Simulation summary

Q: What does DFT-PBEsol give for the (100) facet of MnTiSi2 in Pmn21 (thickness t = 3.8 Å)?
A: The specific surface energy is 2.1 J m⁻².

Q: What does DFT-PBE give for TiSiC2 in R3m?
A: The stiffness matrix element C13 is 94.81 GPa, the stiffness matrix element C33 is 359.4 GPa, the stiffness matrix element C44 is 29.51 GPa, the Voigt-Reuss-Hill Poisson ratio ν_VRH is 0.331, the polycrystalline P-wave velocity is 8.817 km/s and the v_t (polycrystal) is 4.427 km/s.

Q: What does HSE06@PBE give for the (001) facet of BaSiN2 in Cmce (thickness t = 7.7 Å)?
A: The calculated energy gap is 2.7 eV.
As measured, bulk BaSiN2 (Cmce) has a band gap of 4.1 eV (powder, diffuse reflectance).

Task: estimate the PBE+D3(BJ) result for a neutral Se vacancy in Mo2S3Se in P-3m1 (36-atom cell, from the pure elements).
Answer: defect formation enthalpy ΔH_f 2.6 eV

Q: What does DFT-PBE give for P on the C site (site 2 of 2) in Zr2CN in P-3m1 (1 in every 9 substituted)?
A: The substitutional energy is 0.4 eV.

Q: What does DFT-PBEsol give for Y substituting for Zr in ZrTiC2 in R-3m (1 in 7) (remark: doubtful: it includes the strain energy of another functional's geometry)?
A: The substitutional energy is 2.1 eV.

Task: estimate the DFT-PBE result for the (0001) facet of Hf3Sb in P63/mmc (thickness t = 10.3 Å).
Answer: vacuum work function 4.1 eV

Q: What does DFT-PBE give for a thin film exposing the (001) face of ZrC (t ≈ 9 Å, outermost Zr atoms replaced with Hf)?
A: The average nearest-neighbour interatomic distance is 2.291 Å, the thickness between the outermost atoms is 7.038 Å and the substituent–host nearest-neighbor distance in the film is 2.234 Å.

Task: estimate the PET-MAD-S 1.6 (machine-learned potential) result for the (100) facet of Al2Mg in Cmcm (thickness t = 4.2 Å).
Answer: specific surface energy 0.9 J m⁻²

Q: What does PET-OMat-S (machine-learned potential) give for Co8FeSe8 in Fm-3m?
A: The Voigt-Reuss-Hill Poisson ratio ν_VRH is 0.314, the polycrystalline P-wave velocity is 4.617 km/s, the v_t (polycrystal) is 2.404 km/s and the Debye temperature from elastic constants is 316.6 K.

Q: What does PET-OMat-S (machine-learned potential) give for a neutral vacancy on the Cl sublattice (site 3 of 4) in Cs2SbCl6 in I41/amd (relative to the pure elements, supercell of 36 atoms)?
A: The defect formation enthalpy ΔH_f is 1.0 eV.

Task: estimate the PET-OMat-S (machine-learned potential) result for InTl in R-3m.
Answer: volume 29 A^3/atom

Q: What does SevenNet-0 (machine-learned potential) give for tetragonal zircon VBiO4 in I41/amd?
A: The volume is 15 A^3/atom.
Experiment gives VBiO4 (I41/amd) a volume of 14.63 Å³/atom (diffraction).

Task: estimate the HSE06@PBE result for a neutral Zn antisite on the Cd site in Sn2ZnCdO6 in R3 (supercell of 40 atoms).
Answer: calculated largest spacing between adjacent energy levels near the Fermi level 2.896 eV and calculated highest occupied to lowest unoccupied eigenvalue gap 2.896 eV

Q: What does DFT-PBEsol give for the (010) surface of W3Ge2Si4 in C2/m (6.9 Å film)?
A: The DOS within ~0.2 eV of E_F is 0.679 states/eV per atom.

Q: What does DFT (LDA) give for the (0001) facet of β-Si3N4 (thickness t = 5.9 Å) (remark: doubtful: it includes the strain energy of another functional's geometry)?
A: The specific surface energy is 3.0 J m⁻².
As measured, Si3N4 (phase not stated) has a mean surface energy of 1.8 J/m² (clean powder).

Task: estimate the DFT-PBE result for the (001) facet of IrRu in Pmmn (thickness t = 19.0 Å).
Answer: average nearest-neighbour interatomic distance 2.659 Å, film thickness (nucleus to nucleus) 17.93 Å and shortest interatomic distance 2.617 Å

Task: estimate the rev-vdW-DF2 result for Fe substituting for W in WMoSe3Te in P3m1 (1 in 4).
Answer: substitutional energy 1.3 eV

Q: What does PBE+U give for SnTiSi2O8 in Pm?
A: The volume is 10 A^3/atom.

Task: estimate the rSCAN result for a two-dimensional crystal of MoNbSe4 in Pmma (1-layer slab) (remark: doubtful: it includes the strain energy of another functional's geometry).
Answer: formation energy from the elements -0.8 eV per atom

Q: What does DFT-PBEsol give for O substituting for N in a sheet of BN (1 in 16)?
A: The net μ_spin per cell is 1 Bohr magnetons and the largest on-site spin moment is 0.035 Bohr magnetons.

Q: What does HSE06@PBE give for the (10-10) facet of MgS in P63mc (thickness t = 7.0 Å)?
A: The valence band maximum below the vacuum level is 7.4 eV.

Task: estimate the DFT-PBEsol result for TiZrHfGeO8 in P2.
Answer: volume 12 A^3/atom

Task: estimate the DFT-PBE result for a neutral vacancy on the Sc sublattice in Co4ScYB4 in P4/mmm (relative to the pure elements, supercell of 40 atoms).
Answer: defect formation enthalpy ΔH_f 4.5 eV

Task: estimate the DFT-PBEsol result for a neutral N vacancy (site 3 of 3) in HfZrTiN3 in Imm2 (30-atom cell).
Answer: DOS within ~0.4 eV of E_F 0.387 states/eV per atom

Task: estimate the r2SCAN+D3(BJ) result for a two-dimensional crystal of CdI2-type CoO2 (1-layer slab).
Answer: net spin moment 0.3 μ_B/atom

Q: What does DFT-r2SCAN give for a neutral native O interstitial in Zr3HfO8 in I-42m (supercell of 24 atoms)?
A: The calculated largest spacing between adjacent energy levels near the Fermi level is 4.541 eV and the calculated highest occupied to lowest unoccupied eigenvalue gap is 4.541 eV.

Q: What does DFT-HSE06 give for Pa4S7O in P-43m?
A: The calculated energy gap is 0.0 eV.

Q: What does DFT-PBEsol give for a (10-10) film of InN (about 12 Å thick)?
A: The electron affinity (EA) is 5.0 eV.

Task: estimate the HSE06@PBE result for the (11-20) facet of Al2GaInN4 in P3m1 (thickness t = 6.5 Å).
Answer: electron affinity (EA) 3.9 eV

Q: What does r2SCAN+D3(BJ) give for a two-dimensional crystal of 3R-MoSe2 in R3m (2 layers thick) (remark: doubtful)?
A: The valence band maximum below the vacuum level is 5.3 eV.

Task: estimate the PBE+D3 result for a neutral vacancy on the Ga sublattice (site 3 of 3) in AlGa3In2P6 in P1 (relative to the pure elements, supercell of 24 atoms) (remark: doubtful: it includes the strain energy of another functional's geometry).
Answer: defect formation enthalpy ΔH_f 4.2 eV